DFT results

| Crystal | Space group | Case | Theory | Remark | Mean atomic volume [Å^3/atom] | lab value |
|---|---|---|---|---|---|---|
| YAl$_2$GaN$_4$ | #25 | - | r²SCAN | - | 12.3 | - |
| AuCuAl$_2$Se$_4$ | #82 | - | SevenNet-l3i5 (machine-learned potential) | - | 23.6 | - |
| LaYCN$_2$O$_2$ | #156 | - | SevenNet-l3i5 (machine-learned potential) | - | 15.5 | - |
| BAl$_3$N$_3$P | #38 | - | r²SCAN | - | 11.1 | - |
| MgZnTe$_2$ | #122 | +0.5% isotropic strain within the (110) plane | HSE | - | 31.5 | - |
| AgSbO3 | C2/m | - | GGA-PBEsol | - | 14.1 | AgSbO3 (Fd-3m): volume = 13.44 Å³/atom (298 K, diffraction) |
| CaTeO4 | P2/c | - | AM05 | - | 13.3 | CaTeO4 (Pna21): volume = 16.87 Å³/atom (293 K, diffraction) |
| TiZn$_2$Sb | #123 | - | PET-OMAD-S (machine-learned potential) | - | 16.7 | - |
| FeRh$_2$In | #166 | - | r²SCAN | not the ground state | 14.9 | - |
| RhTeS$_2$ | #12 | +0.8% isotropic strain within the (001) plane | r2SCAN+SOC | - | 21.5 | - |
| Mg$_3$STe$_2$ | #44 | - | r²SCAN | - | 29.6 | - |
| Cu2GaS3 | Cm | - | r²SCAN | - | 18.2 | - |
| YbNi4Cd | F-43m | -3% biaxial strain in the (111) plane | r²SCAN | - | 13.4 | - |
| Zr$_2$AuAl$_3$ | #166 | - | GAM | - | 17.7 | - |
| cubic caesium potassium antimonide | - | -3% isotropic strain within the (001) plane | BEEF-vdW | - | 42.2 | - |
| AlNi4Sb | F-43m | - | r²SCAN | - | 12.7 | - |